Simulation summary

Crystal & Space group & Case & Functional & Remark & Result & observed \\
\hline
CaZnIn4 & - & (110) film, about 13 Å thick (on the ordered crystal's own axes) & DFT-LDA & - & vacuum work function 3.50 eV & - \\
orthorhombic In$_4$P$_3$As & I2$_1$2$_1$2$_1$ & As-site Ge, 1 in 4 & r2SCAN+D3(BJ) & - & substitution energy E$_{sub}$ 1.59 eV & - \\
rhombohedral Al$_7$Pd$_2$Y$_3$ & R-3m & Al-site Si (6-fold site), 14.3% Si & DFT (PBEsol) & doubtful: the average over energy may be far from the value at the Fermi level itself, and can even change the other way & density of states within about 0.4 eV of the Fermi energy 0.440 states/eV per atom & - \\
tetragonal ZnNiRhV & P4mm & (110)-oriented surface, 7.7 Å film & hybrid DFT (HSE06) & - & density of states within about 0.2 eV of the Fermi energy 0.619 states/eV per atom & - \\
HfCoGe & P4/nmm & neutral Co vacancy, 24-atom cell, from the pure elements & DFT (r2SCAN) & - & defect formation energy 1.06 eV & - \\
SrCa3Hf4Sb8 & R-3m & - & PET-OMat-S (machine-learned potential) & - & volume per atom 28.6 A^3/atom & - \\
monoclinic Cd$_2$P$_3$I & C2/c & (010)-oriented surface, 9.3 Å film & hybrid DFT (HSE06) & - & calculated minimum direct energy gap 0.811 eV & bulk Cd2P3I (Cc): band gap = 1.83 eV \\
trigonal InYSe$_3$ & P3m1 & two-dimensional structure, 1 layer & DFT-LDA & doubtful: it includes the strain energy of another functional's geometry & ΔH$_f$ -1.11 eV atom⁻¹ & - \\